Calculated properties

Q: What does PBE+D3(BJ) give for Zr3S5Se [P3m1]?
A: The single-crystal elastic constant C13 is 9.19 GPa, the single-crystal elastic constant C33 is 46.64 GPa, the single-crystal elastic constant C44 is 12.95 GPa and the Poisson's ratio (Voigt–Reuss–Hill average) is 0.215.

Task: estimate the r2SCAN result for TaMoC2 [P4/mmm] (on the lattice of ZrTaC2).
Answer: single-crystal elastic constant C13 103.2 GPa, single-crystal elastic constant C33 445.4 GPa, single-crystal elastic constant C44 146.5 GPa, Poisson's ratio (Voigt–Reuss–Hill average) 0.212, polycrystalline longitudinal elastic wave velocity vl 6.261 km/s and polycrystalline shear wave velocity 3.784 km/s

Q: What does r2SCAN give for ordered In0.5Al0.5Sb [P3m1]?
A: The single-crystal elastic constant C13 is 23.70 GPa, the single-crystal elastic constant C33 is 105.1 GPa, the single-crystal elastic constant C44 is 21.42 GPa, the Poisson's ratio (Voigt–Reuss–Hill average) is 0.271, the HV (empirical estimate) is 4.015 GPa and the polycrystalline longitudinal elastic wave velocity vl is 4.129 km/s.

Task: estimate the PBE result for wurtzite MgTe.
Answer: single-crystal elastic constant C13 23.17 GPa, single-crystal elastic constant C33 55.99 GPa, single-crystal elastic constant C44 10.62 GPa, Poisson's ratio (Voigt–Reuss–Hill average) 0.342, polycrystalline longitudinal elastic wave velocity vl 3.704 km/s and polycrystalline shear wave velocity 1.815 km/s

Task: estimate the PBE result for GaAl2Sb3 [I-4m2].
Answer: single-crystal elastic constant C13 33.36 GPa, single-crystal elastic constant C33 74.86 GPa, single-crystal elastic constant C44 36.75 GPa, Poisson's ratio (Voigt–Reuss–Hill average) 0.242, HV (empirical estimate) 4.446 GPa and polycrystalline longitudinal elastic wave velocity vl 4.421 km/s

Q: What does LDA give for Al3PAs2 [I-4m2]?
A: The single-crystal elastic constant C13 is 58.53 GPa, the single-crystal elastic constant C33 is 119.0 GPa, the single-crystal elastic constant C44 is 57.92 GPa, the Poisson's ratio (Voigt–Reuss–Hill average) is 0.261, the HV (empirical estimate) is 6.786 GPa and the polycrystalline longitudinal elastic wave velocity vl is 6.424 km/s.

Task: estimate the r2SCAN result for TaHfSi2 [P4/mmm].
Answer: single-crystal elastic constant C13 46.86 GPa, single-crystal elastic constant C33 348.0 GPa, single-crystal elastic constant C44 36.75 GPa, Poisson's ratio (Voigt–Reuss–Hill average) 0.302, polycrystalline longitudinal elastic wave velocity vl 4.920 km/s and polycrystalline shear wave velocity 2.622 km/s

Task: estimate the PBEsol result for ordered PbZr0.5Ti0.5O3 [P4/mmm].
Answer: single-crystal elastic constant C13 106.2 GPa, single-crystal elastic constant C33 316.5 GPa and single-crystal elastic constant C44 78.03 GPa

Q: What does PBE give for Pb2NbRuO6 [P4/mmm]?
A: The single-crystal elastic constant C13 is 99.17 GPa, the single-crystal elastic constant C33 is 318.3 GPa, the single-crystal elastic constant C44 is 44.02 GPa and the highest spin moment of any atom is 0.661 μ_B.

Q: What does PBEsol give for B2Te5 [I4/m]?
A: The single-crystal elastic constant C13 is 10.24 GPa, the single-crystal elastic constant C33 is 116.7 GPa, the single-crystal elastic constant C44 is 20.87 GPa, the Poisson's ratio (Voigt–Reuss–Hill average) is 0.151, the polycrystalline longitudinal elastic wave velocity vl is 3.154 km/s and the polycrystalline shear wave velocity is 2.022 km/s.

Task: estimate the LDA result for AlLiS2 [R-3m].
Answer: single-crystal elastic constant C13 26.21 GPa, single-crystal elastic constant C33 111.0 GPa, single-crystal elastic constant C44 39.10 GPa, Poisson's ratio (Voigt–Reuss–Hill average) 0.204, polycrystalline longitudinal elastic wave velocity vl 7.236 km/s and polycrystalline shear wave velocity 4.412 km/s

Task: estimate the PBE result for Li2MgBi [P4/mmm].
Answer: single-crystal elastic constant C13 13.27 GPa, single-crystal elastic constant C33 51.95 GPa, single-crystal elastic constant C44 21.72 GPa, Poisson's ratio (Voigt–Reuss–Hill average) 0.189, polycrystalline longitudinal elastic wave velocity vl 3.617 km/s and polycrystalline shear wave velocity 2.241 km/s

Q: What does PBEsol give for Li2BaTa2O7 [I4/mmm]?
A: The single-crystal elastic constant C13 is 64.72 GPa, the single-crystal elastic constant C33 is 96.30 GPa, the single-crystal elastic constant C44 is 81.96 GPa, the Poisson's ratio (Voigt–Reuss–Hill average) is 0.216, the polycrystalline longitudinal elastic wave velocity vl is 5.594 km/s and the polycrystalline shear wave velocity is 3.367 km/s.

Task: estimate the PBE result for GaSc4N5 [R-3m].
Answer: single-crystal elastic constant C13 88.40 GPa, single-crystal elastic constant C33 413.7 GPa, single-crystal elastic constant C44 102.6 GPa, Poisson's ratio (Voigt–Reuss–Hill average) 0.249, polycrystalline longitudinal elastic wave velocity vl 8.682 km/s and polycrystalline shear wave velocity 5.018 km/s

Task: estimate the PBE result for PbMgSeTe [R3m].
Answer: single-crystal elastic constant C13 32.14 GPa, single-crystal elastic constant C33 70.43 GPa, single-crystal elastic constant C44 27.22 GPa, Poisson's ratio (Voigt–Reuss–Hill average) 0.281, polycrystalline longitudinal elastic wave velocity vl 3.444 km/s and polycrystalline shear wave velocity 1.901 km/s

Q: What does PBE+D3(BJ) give for CdPbI4 [P3m1]?
A: The single-crystal elastic constant C13 is 8.58 GPa, the single-crystal elastic constant C33 is 20.64 GPa, the single-crystal elastic constant C44 is 5.85 GPa and the Poisson's ratio (Voigt–Reuss–Hill average) is 0.295.

Task: estimate the LDA result for ordered AlTe0.5Se0.5 [P6_3mc].
Answer: single-crystal elastic constant C13 9.76 GPa, single-crystal elastic constant C33 33.33 GPa, single-crystal elastic constant C44 7.73 GPa and Poisson's ratio (Voigt–Reuss–Hill average) 0.254

Task: estimate the PBE result for MoSb [P-6m2].
Answer: single-crystal elastic constant C13 126.7 GPa, single-crystal elastic constant C33 275.6 GPa, single-crystal elastic constant C44 125.2 GPa, orientationally averaged unscreened plasma frequency 4.235 eV, Drude ħω_p (ab-plane component) 4.088 eV and ωp ∥ c 4.517 eV

Task: estimate the PBE+D3 result for Zn3SeTe2 [P3m1].
Answer: single-crystal elastic constant C13 32.89 GPa, single-crystal elastic constant C33 87.74 GPa and single-crystal elastic constant C44 21.68 GPa

Task: estimate the LDA result for TaZrC2 [P4/mmm].
Answer: single-crystal elastic constant C13 119.2 GPa, single-crystal elastic constant C33 679.8 GPa, single-crystal elastic constant C44 188.6 GPa, Poisson's ratio (Voigt–Reuss–Hill average) 0.211, polycrystalline longitudinal elastic wave velocity vl 7.461 km/s and polycrystalline shear wave velocity 4.517 km/s

Experimentally, Os (P63/mmc) has a C13 of 217.8 GPa (single crystal, 300 K), a C33 of 819.9 GPa (single crystal, 300 K), a C44 of 259.2 GPa (single crystal, 300 K), a Poisson's ratio of 0.25 (hcp), a longitudinal speed of sound of 5750 m/s (polycrystal, 293 K) and a transverse speed of sound of 3340 m/s, or 3.34 km/s (hcp).
Task: estimate the PBE result for Os [P63/mmc].
Answer: single-crystal elastic constant C13 228.9 GPa, single-crystal elastic constant C33 854.4 GPa, single-crystal elastic constant C44 266.4 GPa, Poisson's ratio (Voigt–Reuss–Hill average) 0.233, polycrystalline longitudinal elastic wave velocity vl 5.904 km/s and polycrystalline shear wave velocity 3.485 km/s

Q: What does PBE give for ordered Hf0.5Zr0.5Ge [P4/mmm]?
A: The single-crystal elastic constant C13 is 36.71 GPa, the single-crystal elastic constant C33 is 267.9 GPa, the single-crystal elastic constant C44 is 24.25 GPa, the orientationally averaged unscreened plasma frequency is 2.579 eV, the Drude ħω_p (ab-plane component) is 2.572 eV and the ωp ∥ c is 2.594 eV.

Q: What does PBEsol give for AlGaInP3 [P3m1]?
A: The single-crystal elastic constant C13 is 42.14 GPa, the single-crystal elastic constant C33 is 156.8 GPa, the single-crystal elastic constant C44 is 36.94 GPa, the Poisson's ratio (Voigt–Reuss–Hill average) is 0.272, the HV (empirical estimate) is 6.353 GPa and the polycrystalline longitudinal elastic wave velocity vl is 5.907 km/s.

Task: estimate the LDA result for ordered Zr0.5Ti0.5CoSb [P-4m2].
Answer: single-crystal elastic constant C13 90.03 GPa, single-crystal elastic constant C33 304.3 GPa, single-crystal elastic constant C44 68.85 GPa, Poisson's ratio (Voigt–Reuss–Hill average) 0.279, polycrystalline longitudinal elastic wave velocity vl 5.786 km/s and polycrystalline shear wave velocity 3.202 km/s

Q: What does r²SCAN+D3(BJ) give for GaCa6N5 [P6_3/mcm]?
A: The single-crystal elastic constant C13 is 32.22 GPa, the single-crystal elastic constant C33 is 169.0 GPa, the single-crystal elastic constant C44 is 17.88 GPa and the Poisson's ratio (Voigt–Reuss–Hill average) is 0.308.

Q: What does PBE give for CdLi6O4 [P4_2/nmc]?
A: The single-crystal elastic constant C13 is 41.77 GPa, the single-crystal elastic constant C33 is 150.8 GPa, the single-crystal elastic constant C44 is 20.67 GPa, the Poisson's ratio (Voigt–Reuss–Hill average) is 0.322, the polycrystalline longitudinal elastic wave velocity vl is 6.098 km/s and the polycrystalline shear wave velocity is 3.127 km/s.

Task: estimate the r²SCAN+D3(BJ) result for ordered AlSe0.75S0.25 [P3m1].
Answer: single-crystal elastic constant C13 8.88 GPa, single-crystal elastic constant C33 33.97 GPa and single-crystal elastic constant C44 8.05 GPa

Task: estimate the PBEsol result for Sc2InAlN4 [P3m1].
Answer: single-crystal elastic constant C13 122.0 GPa, single-crystal elastic constant C33 154.9 GPa and single-crystal elastic constant C44 57.94 GPa

Task: estimate the PBE result for ordered ZnSe0.5Te0.5 [P3m1].
Answer: single-crystal elastic constant C13 26.34 GPa, single-crystal elastic constant C33 95.90 GPa, single-crystal elastic constant C44 19.77 GPa, Poisson's ratio (Voigt–Reuss–Hill average) 0.291, polycrystalline longitudinal elastic wave velocity vl 3.883 km/s and polycrystalline shear wave velocity 2.109 km/s

Q: What does PBEsol give for Al4SbAs3 [P3m1]?
A: The single-crystal elastic constant C13 is 33.85 GPa, the single-crystal elastic constant C33 is 136.5 GPa, the single-crystal elastic constant C44 is 27.85 GPa, the Poisson's ratio (Voigt–Reuss–Hill average) is 0.277, the HV (empirical estimate) is 5.234 GPa and the polycrystalline longitudinal elastic wave velocity vl is 5.395 km/s.

Q: What does GFN1-xTB (tight binding) give for ordered Ge0.125Si0.875C [P3m1]?
A: The single-crystal elastic constant C13 is 81.52 GPa, the single-crystal elastic constant C33 is 446.4 GPa, the single-crystal elastic constant C44 is 111.3 GPa, the Poisson's ratio (Voigt–Reuss–Hill average) is 0.229, the HV (empirical estimate) is 19.93 GPa and the polycrystalline longitudinal elastic wave velocity vl is 10.63 km/s.

Task: estimate the revPBE result for SrFI [P63/mmc].
Answer: single-crystal elastic constant C13 13.17 GPa, single-crystal elastic constant C33 48.84 GPa, single-crystal elastic constant C44 14.78 GPa, Poisson's ratio (Voigt–Reuss–Hill average) 0.267, polycrystalline longitudinal elastic wave velocity vl 3.526 km/s and polycrystalline shear wave velocity 1.987 km/s